Computed values

PBEsol+DMFT run on MgVBr6 [R-3, rhombohedral], -1.5% biaxial strain in the (0001) plane finished: largest lasting moment of a d shell in the paramagnet = 1.194 μB, largest instantaneous moment of a d shell = 1.877 μB, mass enhancement of the quasiparticles = 2.384
DFT (PBEsol) run on B2 RhAl, +0.75% biaxial strain in the (001) plane finished: volume = 13 Å³ per atom
OFR2 run on NbIr [Pnma, orthorhombic] finished: theoretical band gap = 0.0 eV; vs measured: NbIr (phase not stated): band gap 0 eV (a metal, no gap)
SevenNet-l3i5 (machine-learned potential) run on La2W2C3 [C2/m, monoclinic] (remark: without LO-TO splitting) finished: highest zone-center phonon = 649 cm⁻¹
DFT (r2SCAN) run on AuInGeSe2S2 [C2, monoclinic] (remark: doubtful) finished: hole mass (harmonic mean over directions) = 1.261 m_e
DFT (r2SCAN) run on Ni4GeS4Se [R3m, rhombohedral] finished: volume = 14 Å³ per atom
HLE17 run on Ba3CaHf2O8 [P-3m1] (remark: doubtful) finished: hole mass (harmonic mean over directions) = 2.461 m_e
mBEEF run on MnZn6 [Cmmm, orthorhombic] finished: theoretical band gap = 0.0 eV
hybrid DFT (HSE06) run on Al3B3P4As2 [P3m1] (remark: without LO-TO splitting) finished: highest zone-center phonon = 770 cm⁻¹
MACE-MPA-0 (machine-learned potential) run on W4GaGeC2 [P-6m2, hexagonal] finished: bulk modulus = 219 GPa
PET-OMAD-S (machine-learned potential) run on BaZnIn [P-6m2] finished: formation energy = -0.3 eV per atom
GFN1-xTB (tight binding) run on Pd8Ge [I4/mmm, tetragonal] (remark: doubtful: it relaxed to a cell whose proportions differ from the given one's by over 8%) finished: volume = 15 Å³ per atom
MACE-MPA-0 (machine-learned potential) run on Bi2Te3O10 [C2/c, monoclinic] (remark: doubtful: it relaxed to a cell whose proportions differ from the given one's by over 8%; without LO-TO splitting) finished: highest zone-center phonon = 759 cm⁻¹
DFT (PBEsol) run on Ti2Co3Al [P4/mmm, tetragonal], -1.5% biaxial strain in the (001) plane (remark: doubtful) finished: energy relative to the unstrained cell = 5.180 meV/atom
rev-vdW-DF2 run on TeAsBr [P3m1, trigonal] finished: hole mass (harmonic mean over directions) = 0.582 m_e, shear modulus (Hill average) = 17.66 GPa, Young's modulus (Hill average) = 44.04 GPa, elastic constant C11 = 72.87 GPa, elastic constant C12 = 18.26 GPa
DFT (r2SCAN) run on ordered K2Au2Sn0.5Ge0.5 [C2, monoclinic] finished: mean distance from the Ge site to its 4 nearest neighbours = 2.608 Å
r2SCAN+D3(BJ) run on ordered ZrS0.5Se1.5 [P-1, triclinic], on the lattice of Sn2SSe3 finished: mean distance to the nearest neighbour = 2.624 Å, mean distance from the Zr site to its 6 nearest neighbours = 2.664 Å
DFT (r2SCAN) run on FeCoIn [I4mm, tetragonal] finished: Poisson's ratio (Hill average) = 0.298, longitudinal speed of sound in a polycrystal = 4.816 km/s, transverse speed of sound in a polycrystal = 2.584 km/s, elastic Debye temperature = 352.1 K
SOGGA11 run on YGeTeO6 [P312, trigonal] finished: volume = 13 Å³ per atom
DFT (r2SCAN) run on TaNO [C2/m], +2.25% shear strain between [100] and [010] finished: energy relative to the unstrained cell = 1.343 meV/atom, shear stress = 1.418 GPa
DFT (LDA) run on CsCl-type ScAg finished: volume = 19 Å³ per atom; vs measured: volume 19.86 Å³/atom (diffraction)
hybrid DFT (HSE06) run on Zr2FeAu [Pmc21] finished: volume = 18 Å³ per atom
TM run on Pd2ScTe3 [P-3m1, trigonal] (remark: doubtful: it relaxed to a cell whose proportions differ from the given one's by over 8%) finished: formation energy = -0.5 eV per atom
HSE06+BSE run on tetragonal LaVO4, +1.5% biaxial strain in the (001) plane (remark: doubtful) finished: binding energy of the lowest direct exciton = 1.137 eV, energy of the lowest bright exciton = 4.064 eV, refractive index at 589 nm with excitons = 2.088
WC run on Nb15V [Cmmm, orthorhombic], +6.75% shear strain between [001] and [100] finished: density of states within about 0.4 eV of the Fermi level = 1.385 states/eV per atom
DFT (PBEsol) run on SrSc2S4 [I422, tetragonal] (remark: doubtful: the cell is unstable against strain in DFT) finished: elastic constant C11 = 57.48 GPa, elastic constant C12 = 8.66 GPa, elastic constant C13 = 13.93 GPa, elastic constant C33 = 124.6 GPa, elastic constant C44 = -6.51 GPa
DFT (PBEsol) run on NbPt [R-3m] finished: lowest optical phonon at the zone centre (negative if imaginary) = 106.6 cm⁻¹
HLE17 run on Mg2CdZn4O7 [R3m] finished: theoretical smallest direct gap = 1.753 eV
rSCAN run on TiTaGe [P4/nmm] finished: density of states within about 0.2 eV of the Fermi level = 0.555 states/eV per atom
SevenNet-0 (machine-learned potential) run on CsSnF3 [R3c, rhombohedral] finished: volume = 24 Å³ per atom; vs measured: CsSnF3 (P21/c): volume 22.72 Å³/atom (296 K, diffraction)
rMS-RPBEl run on Zr3ReAl3Si2 [P-62m, hexagonal] finished: density of states within about 0.2 eV of the Fermi level = 0.525 states/eV per atom
PET-OMat-S (machine-learned potential) run on MgZrCoIn [P4_222, tetragonal] finished: transverse speed of sound in a polycrystal = 2.017 km/s, elastic Debye temperature = 255.8 K